DFT results

revPBE+D3 gives trigonal Se in #154 (uniaxial ε_[11-20] = -2.25%, ε_⊥ = 0) (remark: without LO-TO splitting) a highest Γ-point phonon frequency of 212 cm⁻¹. Experimentally, unstrained Se (trigonal, P3121) has a highest zone-centre phonon of 237 cm⁻¹ (A1 mode, Raman scattering).

r²SCAN predicts that trigonal FeMn2Ag3O6 in #164 has a magnetic moment per atom of 0.0 μB per atom.

PET-OMat-S+D3(BJ) (machine-learned potential) predicts that W3MoS2Se6 in P3m1 (-1.2% uniaxial strain along [11-20]) has an elastic strain energy of 1.655 meV/atom and a stress along the uniaxial loading direction (positive for tension) of -2.312 GPa.

GGA-PBEsol predicts that tetragonal Sn3HfO6 in #123 (at a pressure of 2 GPa) has a lattice parameter a of 4.080 Å, a unit cell dimension c of 8.082 Å, a density of 7.782 g/cm^3, a ⟨d_NN⟩ of 2.189 Å, a shortest bond length from Hf to its first coordination sphere of 2.040 Å and a first-shell Hf bond distance (max.) of 2.045 Å.

MACE-MPA-0 (machine-learned potential) predicts that CoNiCu in I4mm has a volume per atom of 11 A^3/atom.

LDA predicts that rhombohedral ordered MgSn0.5Si0.5O3 in #146 has a calculated E_g (direct) of 3.615 eV.

LDA predicts that ZnV2O6 in C2 (remark: doubtful: this method may have relaxed the cell to another structure than the given one) has a reciprocal of the direction-averaged inverse hole effective mass of 2.224 m_0.

MACE-MPA-0 (machine-learned potential) gives Ca2SnSb in Amm2 (+2.4% biaxial strain in the (010) plane) an elastic strain energy of 7.292 meV/atom and an average in-plane stress (σ_xx + σ_yy)/2 (tensile > 0) of 1.527 GPa.

r²SCAN predicts that a 2D form of W3S5Se (uniaxial ε = +1.5% along the shortest lattice translation) (remark: doubtful) has a conduction band minimum below the vacuum level of 3.9 eV.

GGA-PBEsol predicts that tetragonal ordered Zr0.5Ti0.5O2 in #119 (uniaxial strain ε = -0.5% along [110]) has a mean ε_trans of 0.210 %.

GGA-PBEsol predicts that tetragonal LiBSiS4 in #82 has a density of 2.297 g/cm^3, a ⟨d_NN⟩ of 2.026 Å, a lattice parameter a of 5.476 Å, a unit cell dimension c of 8.395 Å and a mean distance d_avg of the 2 nearest atoms from the S site of 2.035 Å.

PET-OMat-S (machine-learned potential) predicts that Sn2GeSi3N8 in C2 (-1.6% biaxial strain in the (001) plane) has a volume per atom of 12 A^3/atom.

TPSS gives monoclinic ordered Mo0.375W0.625N in #12 (uniaxial strain ε = -2.4% along [001]) a volume per atom of 10 A^3/atom.

GFN1-xTB (tight binding) predicts that GeSi13 in R3m (+1% biaxial strain in the (0001) plane) has an electron effective mass of 0.35 m_0.

SevenNet-l3i5 (machine-learned potential) predicts that HfZr2MoN4 in Pmm2 has a volume per atom of 12 A^3/atom.

GGA-PBEsol gives hexagonal WSi2 in #191 a volume per atom of 14 A^3/atom. Measurements on WSi2 (I4/mmm) find a volume of 13.48 Å³/atom (diffraction).